Calculated properties

[r2SCAN] (121) SnTi₄ surface (space group Imma, No. 74): vacuum work function = 3.93 eV
[r2SCAN] Ni₅O₆ (space group C2/m, No. 12): cell volume per atom = 9.5 Å³ per atom
[r²SCAN+rVV10] Nd3Ni2Al5 (space group P4/mbm), (210) surface, no spin: surface energy per unit area = 1.52 J m-2
[HSE06] AgHg2GaS4 (space group I-42m): calculated electronic band gap = 1.19 eV
[r2SCAN] BiCa₃O₆ (space group R3̄, No. 148): bulk elastic modulus = 97 GPa
[r²SCAN+rVV10] AuCaAs (space group P6₃/mmc, No. 194): cell volume per atom = 22.0 Å³ per atom
[the RPA on formation and cohesion (on r²SCAN's orbitals)] LiSiB (space group F4̄3m, No. 216): random-phase-approximation (RPA) formation energy = -0.18 eV atom⁻¹, E_coh (RPA) = 4.01 eV atom⁻¹
[harmonic phonons in HSE06 (as a correction to r²SCAN's)] AuAsO₄ (space group C2/c, No. 15): lowest HSE06 optical phonon frequency at Γ (negative if imaginary) = 87 1/cm, HSE06 highest zone-center phonon frequency without the non-analytical correction = 908 1/cm, lowest phonon frequency at cell-doubling wavevectors (HSE06, negative if imaginary) = 24 1/cm, largest imaginary phonon frequency (HSE06, given as negative, 0 if none) = 0 1/cm, maximum phonon frequency (HSE06) = 916 1/cm, mean phonon wavenumber at the HSE06 level = 415 1/cm
[r2SCAN] (112̄0) CuPt-ordered AlGaAs₂ surface: IP = 5.39 eV
[r²SCAN+rVV10] PtPb₂O₄ (space group Pbam, No. 55): volumetric mass density = 10.15 g/cm3, signed distance to the hull of all other phases (positive above) = 14 meV per atom, cohesive energy = 4.44 eV atom⁻¹
[r2SCAN] ferroelectric LiTaO3 (space group R3c): total magnetic moment per atom = 0.00 μB/atom
[HSE06] orthorhombic barium silicide: calculated direct band gap = 1.34 eV; vs experimental value: BaSi2 (Pnma): smallest direct gap 1.39 eV (film, 500 nm, 295 K, direct absorption edge from photocurrent spectrum)
[r²SCAN+rVV10] scandium metaphosphate (ScP₃O₉) (space group Cc, No. 9): cell volume per atom = 13.0 Å³ per atom; vs experimental value: ScP3O9 (I-43d): volume 14.24 Å³/atom (diffraction)
[r2SCAN] (0001) InNi₅ surface (space group P6/mmm, No. 191) (remark: perhaps lowered by a distortion): surface energy per unit area = 1.81 J m-2
[PBEsol] SnV₆Si (space group Pm3̄, No. 200): cell volume per atom = 13.6 Å³ per atom
[r²SCAN+rVV10] (110) PdHo₂O₄ surface (space group Cmce, No. 64): surface energy per unit area = 1.87 J m-2